compound & symmetry & case & method & remark & result & observed \\
\hline
InB7P8 & Pmm2 & - & DFT-LDA & - & density of states within about 0.4 eV of the Fermi energy 0.080 states/eV per atom & - \\
InAg3O2 & R-3m, No. 166 & - & DFT (PBEsol) & doubtful: it relaxed to a cell whose proportions differ from the given one's by over 8% & total density of states (TDOS) at E_F 0.149 states/eV per atom & - \\
Ba4Ca3Mg13Ni4 & P4/m, No. 83 & - & DFT (PBE) & - & theoretical k-mesh bandgap (can be wider than the actual bandgap, values under 0.1 eV given as 0) 0.00 eV & - \\
Al4Se3S & P3m1 & +3% biaxial strain in the (0001) plane & GW (G0W0@PBE) & - & theoretical minimum direct band gap 2.620 eV & - \\
Sn6SSe3Te2 & C2/m & +2.4% biaxial strain in the (001) plane, other dimensions held & DFT (r2SCAN) & - & average nearest-neighbour interatomic distance 3.014 Å; min. Te–1NN distance 3.093 Å; distance from tellurium to the furthest atom in its first coordination sphere 3.303 Å & - \\
ordered Sn0.5Ge0.5S & R3m, No. 160 & - & DFT (PBE) & - & bulk modulus B 36 GPa & - \\
Co3In2Te2 & R-3m & - & PET-OMat-S (machine-learned potential) & - & bulk modulus B 71 GPa & - \\
LaPbPI2 & P-6m2 & - & r2SCAN+rVV10 & - & enthalpy of formation -0.75 eV per atom & - \\
ordered SnS0.5Se1.5 & P-3m1, No. 164 & - & SevenNet-l3i5 (machine-learned potential) & doubtful: it includes the strain energy of another functional's geometry & enthalpy of formation -0.08 eV per atom & - \\
Bi2Te3 & - & sheet, -1% biaxial strain in its plane & PET-OMat-S+D3(BJ) (machine-learned potential) & - & energy difference ΔE with respect to the unstrained lattice 1.236 meV per atom; mean normal membrane stress (tension positive) -0.613 N/m & - \\
Cs2SnICl5 & I4mm & -1.5% biaxial strain in the (100) plane & DFT (PBE) & - & hole conductivity effective mass (directional harmonic mean) 1.244 m_0; energy difference ΔE with respect to the unstrained lattice 1.049 meV per atom; average in-plane normal stress (+ tensile, − compressive) -0.240 GPa & - \\
ordered Sn0.75Si0.25O2 & R-3, No. 148 & - & MACE-MPA-0 (machine-learned potential) & - & volume per atom 10.4 Å3/atom & - \\
rhombohedral perovskite cesium germanium chloride & - & at the lattice parameters of CsGeBr3 & revPBE & - & theoretical E_gap 2.19 eV & - \\
AlB5N6 & P-62m, No. 189 & under uniaxial strain of +1.5% in the [1-100] direction & rev-vdW-DF2 & - & volume per atom 9.7 Å3/atom & - \\
W2IrPt & Pmm2, No. 25 & - & PET-OMat-S (machine-learned potential) & - & Hill-averaged shear modulus G_H 160.0 GPa; Young's modulus (Voigt–Reuss–Hill average) 407.1 GPa; Hill-averaged Poisson ratio 0.272; polycrystalline P-wave velocity 5.001 km s⁻¹; transverse acoustic velocity v_T in polycrystalline form 2.800 km s⁻¹; Debye temperature (elastic) 373.3 K & - \\
HgPBr & Cm, No. 8 & (001) plane strained biaxially by +1.5% & PBE+D3(BJ) & - & volume per atom 29.2 Å3/atom & - \\
AlBN2 & P3m1, No. 156 & (0001) plane strained biaxially by -3.6% & DFT-LDA & - & volume per atom 7.5 Å3/atom & - \\
AlN & Pa-3 & - & MACE-MPA-0 (machine-learned potential) & - & Hill-averaged shear modulus G_H 114.8 GPa; Young's modulus (Voigt–Reuss–Hill average) 281.9 GPa; elastic stiffness coefficient c11 358.5 GPa; elastic stiffness coefficient c12 79.80 GPa; elastic stiffness coefficient c44 100.8 GPa & AlN (P63mc): shear modulus = 131 GPa (ceramic, average over several tests, plate impact tests), Young's modulus = 300 GPa (ceramic, 95% purity, zero open porosity) \\
TcN (technetium mononitride) & Pm-3m, No. 221 & - & DFT (PBEsol) & - & volume per atom 10.6 Å3/atom & - \\
Ca2ZnN2 & I4/mmm, No. 139 & (001) plane strained biaxially by +0.8% & HSE06@PBE & - & theoretical minimum direct band gap 2.052 eV & unstrained Ca2ZnN2 (crystalline Ca2ZnN2, I4/mmm): smallest direct gap = 1.9 eV (powder) \\
LiBiCl4 & C2/m, No. 12 & - & PET-MAD-S 1.6+D3(BJ) (machine-learned potential) & without LO-TO splitting & ω_max(Γ) 269 1/cm & - \\
HfSnSSe3 & - & freestanding sheet, in-plane strain: +3%, biaxial & DFT (PBE) & - & energy difference ΔE with respect to the unstrained lattice 7.744 meV per atom; mean normal membrane stress (tension positive) 1.169 N/m & - \\
zinc-blende boron phosphide & - & - & TASK & - & theoretical E_gap 1.50 eV & band gap = 2.1 eV (zincblende, 300 K) \\
PbHgSeTe & R3m, No. 160 & - & SevenNet-0 (machine-learned potential) & - & lowest q = 0 optical phonon frequency ν_opt (minus sign if imaginary) 18.84 1/cm & - \\
SbSeS & C2/m, No. 12 & - & optB88-vdW & - & effective mass of electrons 0.27 m_0 & - \\
SiSe2 (silicon diselenide) & I-42d, No. 122 & - & DFT (PBE) & - & volume per atom 27.5 Å3/atom & SiSe2 (Ibam): volume = 28.28 Å³/atom (diffraction) \\
Ba2Ta2O7 & Imma, No. 74 & (010) plane strained biaxially by +1.5% & DFT (r2SCAN) & - & cell length a 7.767 Å; unit-cell parameter b 10.56 Å; unit-cell edge length c 8.102 Å; theoretical density 7.481 g/cm^3; average nearest-neighbour interatomic distance 2.093 Å; min. Ta–1NN distance 1.944 Å & - \\
KLaIrO4 & I4mm, No. 107 & - & SevenNet-l3i5 (machine-learned potential) & - & lowest q = 0 optical phonon frequency ν_opt (minus sign if imaginary) 59.81 1/cm & - \\
rhombohedral BaTiO3 & R3m & +0.8% biaxial strain in the (10-10) plane & DFT (PBE) & doubtful & hole conductivity effective mass (directional harmonic mean) 1.465 m_0 & - \\
cubic perovskite lanthanum aluminate & - & under uniaxial strain of -3% in the [110] direction & r2SCAN+D3(BJ) & - & energy difference ΔE with respect to the unstrained lattice 12.13 meV per atom; σ (uniaxial, tension positive) -12.28 GPa & - \\
AgIn & P3m1, No. 156 & - & DFT (r2SCAN) & - & average v_F 9.958 10⁵ m/s & - \\
Mg2ScSbO2 & I4/mmm, No. 139 & at a pressure of 4 GPa & PW91 & - & volume per atom 14.7 Å3/atom & - \\